First-principles data

In the lab, Pt2Si (I4/mmm) shows a volume of 15.49 Å³/atom (diffraction). Within r²SCAN, Pt2Si (P63/mmc) is found to have a V/N of 15.0 A^3/atom.